PBE run on beta-Sn3N4, +1.5% strain applied along the [11-20] axis finished: energy relative to the unstrained cell = 0.923 meV/atom, uniaxial stress, positive in tension = 1.233 GPa
PET-OMAD-S (machine-learned potential) run on Ga3AsSb2 (Imm2, no. 44) finished: lowest optical phonon at the zone centre (negative if imaginary) = 56.22 cm⁻¹
PBEsol run on NbP (I41md), -3% biaxial strain in the (001) plane (remark: without LO-TO splitting) finished: highest zone-center phonon = 406 cm⁻¹; vs measured: unstrained NbP (non-centrosymmetric body-centred tetragonal (NbAs type), I41md): highest zone-centre phonon = 389.2 cm⁻¹ (single crystal, 300 K, polarized micro-Raman)
MS2 run on simple cubic Bi finished: density of states within about 0.2 eV of the Fermi level = 0.521 states/eV per atom, mean Fermi velocity = 17.58 10⁵ m/s
PBE+D3(BJ) run on ScNbPTe2 (R3m, no. 160) finished: lattice constant a = 3.656 Å, lattice constant c = 28.84 Å, density = 6.326 g/cm³, mean distance to the nearest neighbour = 2.657 Å
GFN1-xTB (tight binding) run on W3ZrS4Se4 (P-6m2), -1.2% biaxial strain in the (0001) plane (remark: doubtful: it relaxed to a cell whose proportions differ from the given one's by over 8%) finished: volume = 18.7 Å³ per atom
RPBE run on In2GaAlS6 (P-6m2, no. 187), P = 0.5 GPa finished: calculated band gap = 0.46 eV
HSE06@PBE run on K2Sn2O3 (I213, no. 199), +1.6% (111) biaxial strain finished: calculated band gap = 1.86 eV
revTPSS run on CeZr (R-3m, no. 166), +1.5% (0001) biaxial strain finished: density of states within about 0.2 eV of the Fermi level = 2.250 states/eV per atom, mean Fermi velocity = 2.802 10⁵ m/s
PBEsol run on GeTi3C3Sn (Pmmm, no. 47) finished: volume = 12.5 Å³ per atom
PET-OMAD-S (machine-learned potential) run on SrAg2Si2 (I4/mmm), +1% biaxial strain in the (001) plane finished: volume = 19.8 Å³ per atom; vs measured: unstrained SrAg2Si2 (I4/mmm): volume = 20.11 Å³/atom (diffraction)
optB88-vdW run on Y6ScInN8 (P2/m, no. 10), +1% biaxial strain parallel to (001), zero out-of-plane strain finished: electron effective mass = 0.25 electron masses
PBE run on NaInF4 (R-3m) (remark: doubtful) finished: hole mass (harmonic mean over directions) = 5.134 m_e
PBE run on Nb3ZrO8 (Cmmm, no. 65) finished: calculated band gap = 0.00 eV
PBEsol run on Pt, P = 3 GPa finished: volume = 14.9 Å³ per atom; vs measured: Pt (Fm-3m) at ambient pressure: volume = 15.09 Å³/atom (diffraction)
WC run on LuPb2 (I4/mmm) (remark: doubtful) finished: mean Fermi velocity = 6.443 10⁵ m/s
r²SCAN0 run on GaTiTaO6 (P42nm, no. 102) finished: calculated smallest direct gap = 4.525 eV
PBE run on MgCd2ZnS4 (I-4, no. 82) finished: elastic Debye temperature = 271.1 K
PBE run on Li2TaNbO6 (R-3), +1.5% uniaxial strain along [0001], other dimensions held finished: electron effective mass = 0.62 electron masses
PBEsol run on Fe3Co2 (Fmmm, no. 69) finished: longest distance from Co to its first shell of neighbours = 2.414 Å
r²SCAN+rVV10 run on SnMgSTe (R3m, no. 160) finished: lattice constant a = 4.099 Å, lattice constant c = 20.99 Å, density = 4.936 g/cm³, mean distance to the nearest neighbour = 2.798 Å, shortest distance from Te to its first shell of neighbours = 3.021 Å, longest distance from Te to its first shell of neighbours = 3.140 Å
PBE run on WZ GaAs finished: volume = 23.8 Å³ per atom; vs measured: GaAs (F-43m): volume = 22.59 Å³/atom (diffraction)
PBEsol run on AuGaAl (F-43m, no. 216) finished: formation energy = -0.36 eV per atom
PET-OMat-S (machine-learned potential) run on Fe3Ni4Hg (Pmmm, no. 47), +1.6% biaxial strain parallel to (001), zero out-of-plane strain finished: energy relative to the unstrained cell = 6.166 meV/atom, mean in-plane stress, positive in tension = 4.922 GPa
MACE-MPA-0 (machine-learned potential) run on Sr3HfRuO7 (I4mm, no. 107), +0.8% (001) biaxial strain finished: volume = 14.4 Å³ per atom
PBE+U run on K6FeSi2O8 (P-1) finished: magnetic moment = 0.23 μB per atom
GW (G₀W₀@PBE) run on PbGeMoO6 (P312, no. 149) finished: calculated smallest direct gap = 2.102 eV
PBEsol run on HfSi6C7 (R3m, no. 160) finished: volume = 11.0 Å³ per atom
CHGNet 0.3.0 (machine-learned potential) run on Fe2AlO4 spinel, +0.75% (111) biaxial strain (remark: doubtful: the cells may differ in a second way, such as a distortion that only some of them made, so their differences needn't come from the stated change) finished: energy relative to the unstrained cell = -7.128 meV/atom, mean in-plane stress, positive in tension = 0.151 GPa
PET-OMAD-S (machine-learned potential) run on half-Heusler ScPdSb finished: longitudinal speed of sound in a polycrystal = 4.687 km/s, transverse speed of sound in a polycrystal = 2.462 km/s, elastic Debye temperature = 298.2 K
PBE run on Ti (Fm-3m) finished: density = 4.586 g/cm³, mean distance to the nearest neighbour = 2.905 Å, lattice constant a = 4.108 Å, mean distance from the Ti site to its 12 nearest neighbours = 2.905 Å; vs measured: Ti (fcc, Fm-3m): a = 4.116 Å (film, nanostructure, nanocrystalline, ECR plasma sputtered on NaCl, X-ray and electron diffraction); Ti (α, hexagonal, P63/mmc): density = 4.5 g/cm³
PBE+D3(BJ) run on α-SnO, +2.4% (001) biaxial strain (remark: without LO-TO splitting) finished: highest zone-center phonon = 409 cm⁻¹